DFT results

1. Na3AlSiSe [Ima2]: DFT (PBEsol) volume per atom 24.5 A^3/atom
2. Na2Cr2B2O7 [P2_1/m]: PBE+U volume per atom 11.5 A^3/atom
3. TaN [I4_1md]: PET-MAD-S 1.6+D3(BJ) (machine-learned potential) volume per atom 10.6 A^3/atom; vs lab value: TaN (P6/mmm): volume = 11.28 Å³/atom (diffraction)
4. CdZnO2 [P3m1], -0.75% uniaxial strain along [0001]: PET-OMat-S (machine-learned potential) volume per atom 14.6 A^3/atom
5. PbHg2Zn2S5 [Imm2]: revTPSS volume per atom 24.4 A^3/atom
6. cinnabar-type HgTe, at 1 GPa: DFT (PBEsol) volume per atom 29.1 A^3/atom; vs lab value: HgTe (F-43m) at ambient pressure: volume = 34.01 Å³/atom (diffraction)
7. InAuO [Cmme]: PBE+D3 (remark: doubtful: it relaxed to a cell whose proportions differ from the given one's by over 8%) volume per atom 21.4 A^3/atom
8. Mg2ZnCl6 [C2/m], +2% biaxial strain in the (001) plane: MACE-MPA-0+D3(BJ) (machine-learned potential) volume per atom 22.2 A^3/atom
9. V2SeS [P-6m2]: MACE-MPA-0 (machine-learned potential) (remark: not the ground state; doubtful: it relaxed to a cell whose proportions differ from the given one's by over 8%) volume per atom 14.7 A^3/atom
10. tetragonal SrHfO3 [I4/mcm]: SevenNet-l3i5+D3(BJ) (machine-learned potential) volume per atom 13.7 A^3/atom
11. In4P2NSb [R3m]: DFT (r2SCAN) volume per atom 25.1 A^3/atom
12. TiVO4 [I-4m2], started as F222: DFT (PBE) volume per atom 11.4 A^3/atom
13. TaNbC [P2/m], +1% biaxial strain in the (001) plane: DFT (PBEsol) volume per atom 13.9 A^3/atom
14. Ti4Mo4C5 [Cm]: PET-OMAD-S (machine-learned potential) volume per atom 11.8 A^3/atom
15. AuAg3 [Cmmm], +1.5% uniaxial strain along [001]: DFT (PBE) volume per atom 17.9 A^3/atom
16. FeCoCuPb [F-43m]: DFT (PBEsol) volume per atom 14.0 A^3/atom
17. GaAl2 [I4/mmm], at 4 GPa: DFT (PBE) volume per atom 16.2 A^3/atom
18. SbTiO3 [Pm-3m], at 4 GPa: DFT (PBEsol) volume per atom 11.6 A^3/atom
19. BaSrZrTiO6 [Pmmm], at 4 GPa: rigid-ion Morse (force field) volume per atom 13.2 A^3/atom
20. NbMo3S8 [Pmm2], +1.5% uniaxial strain along [001]: GFN1-xTB (tight binding) (remark: doubtful: it relaxed to a cell whose proportions differ from the given one's by over 8%) volume per atom 17.5 A^3/atom
21. AlIn5As6 [Cm], +2% uniaxial strain along [010]: PBE+D3(BJ) volume per atom 27.9 A^3/atom
22. VSi2 [I4/mmm]: DFT (PBE) volume per atom 12.9 A^3/atom; vs lab value: VSi2 (P6422): volume = 12.82 Å³/atom (diffraction)
23. Ti5Al2C3 [R-3m]: DFT (r2SCAN) volume per atom 13.2 A^3/atom
24. Ag2CuSn [P-6m2], at 4 GPa: DFT-LDA volume per atom 16.5 A^3/atom